PBE run on UMgCoIr5 [P4/mmm] finished: V/N = 15.3 Å^3/atom
r2SCAN run on Ac2MgO4 [I4/mmm] finished: V/N = 16.1 Å^3/atom
HSE06 run on gamma-lithium iron dioxide finished: V/N = 8.9 Å^3/atom
HSEsol run on NiAs-type BaO [P63/mmc] finished: V/N = 19.7 Å^3/atom
r2SCAN+U run on Fe2IrO6 [Pnn2] finished: V/N = 10.9 Å^3/atom
r2SCAN run on Y2Ti2O5Se2 [I4/mmm] finished: V/N = 15.8 Å^3/atom
r2SCAN run on YAuCd [P-62m] finished: V/N = 22.6 Å^3/atom
PBE run on KUO2(AsO4) [Cmme] finished: V/N = 20.4 Å^3/atom
r2SCAN run on YPaPt2 [Pmn2_1] finished: V/N = 22.3 Å^3/atom
r2SCAN+U run on Sr10Mn7Re8O44 [P-3] finished: V/N = 14.2 Å^3/atom
r2SCAN+rVV10 run on Tl2InGaTe4 [I-42m] finished: V/N = 31.9 Å^3/atom
r2SCAN run on Li4Hf4Os3 [I4/mmm] finished: V/N = 18.4 Å^3/atom
r2SCAN run on MnNiSb [P6_3mc] finished: V/N = 16.9 Å^3/atom; vs observed: MnNiSb (F-43m): volume 17.23 Å³/atom (diffraction)
r2SCAN run on orthorhombic BaCu2Se2 finished: V/N = 21.7 Å^3/atom; vs observed: volume 21.78 Å³/atom (diffraction)
r2SCAN run on Li2NiCoO4 [Imma] finished: V/N = 8.1 Å^3/atom
r2SCAN run on LiPrPtSn [Cmc2_1] finished: V/N = 21.9 Å^3/atom
r2SCAN run on Y8Rh3Si8 [Pm] finished: V/N = 20.6 Å^3/atom
r2SCAN run on PbZr5Te3Se [P3m1] finished: V/N = 23.5 Å^3/atom
PBE run on PbSe (lead(II) selenide) [P4/nmm] finished: V/N = 30.2 Å^3/atom; vs observed: PbSe (Fm-3m): volume 28.67 Å³/atom (298 K, diffraction)
r2SCAN+D4 run on AuTaCl7 [P1] finished: V/N = 27.9 Å^3/atom
PBE run on HfCu [P2_1/m] finished: V/N = 17.2 Å^3/atom
r2SCAN run on Mn2Co2Ga [R-3m] finished: V/N = 12.3 Å^3/atom
r2SCAN run on LaIrGa2 [Cmcm], spin polarisation off finished: V/N = 20.4 Å^3/atom
r2SCAN run on Mn5Fe2S8 [P-42m] finished: V/N = 21.2 Å^3/atom
r2SCAN+U run on FeScF6 [R-3] finished: V/N = 14.0 Å^3/atom
PBE run on LuPdAl [P-62m] finished: V/N = 19.3 Å^3/atom
r2SCAN run on Tl3AsSe3 (thallium arsenic selenide) [R3m] finished: V/N = 30.1 Å^3/atom; vs observed: volume 28.50 Å³/atom (diffraction)
rev-vdW-DF2 run on marcasite-type osmium diantimonide finished: V/N = 21.8 Å^3/atom; vs observed: volume 20.95 Å³/atom (diffraction)
r2SCAN run on GdPt2Au2 [Cmmm] finished: V/N = 18.1 Å^3/atom
BEEF-vdW run on Mg2ZnN2 [I4/mmm] finished: V/N = 16.6 Å^3/atom
r2SCAN+rVV10 run on 2H-tungsten sulfide selenide finished: V/N = 19.6 Å^3/atom
r2SCAN run on KAuHfTe3 [Cmcm] finished: V/N = 30.4 Å^3/atom